First-principles data

Formula	Symmetry	Method	Result	lab value
Te2SeO7	Pmn21	HSE06+D3	theoretical band gap 4.60 eV	-
B2 PdHf	-	LDA	formation energy -0.63 eV/atom	PdHf (Cmcm): formation enthalpy -134.8 kJ/mol (high-temperature mixing calorimetry at 1400 K)